Simulation summary

[r2SCAN] Au4BiSb (Amm2, #38): abs(CQ) for Sb = 77.0 MHz, maximum antimony nuclear quadrupole resonance (NQR) frequency = 21.8 MHz
[r2SCAN] CaPdZn3 (Cmcm): interband contribution to ε2 at 0.5 eV = 143, interband contribution to ε2 at 0.75 eV = 77, interband contribution to ε2 at 1 eV = 48, interband contribution to ε2 at 1.25 eV = 34, interband contribution to ε2 at 1.5 eV = 22, interband contribution to ε2 at 2 eV = 11
[r2SCAN] CrNp8S17 (C2/m, #12): formation energy from the elements = -1.84 eV atom⁻¹
[r2SCAN+rVV10] Li2(NH3)8Te2 (P-1, #2): me* = 1.40 m_0
[r2SCAN+rVV10] C6H6FN (Pca21): mean atomic volume = 8.7 Å³/atom; vs experimental value: volume 9.41 Å³/atom (220 K, diffraction)
[r2SCAN] BaPd2Zn2 (Fddd, #70): calculated bandgap = 0.00 eV
[r2SCAN+rVV10 shifted to the HSE06 gap] CsAlP2Se2S5 (C2, #5): E_onset (direct absorption, α = 1/μm) = 3.06 eV, calculated optical absorption onset relative to Eg = 0.01 eV, E_onset (direct absorption, α = 10/μm) = 3.37 eV, α_direct at λ = 589 nm = 0.00 per μm, ideal solar conversion efficiency of a 0.5 micron thick PV cell without phonon-assisted absorption = 3.7 %
[r2SCAN+U] BaSr2CrO5 (I4/mcm, #140): ΔE to next VB (same spin) = 0.00 eV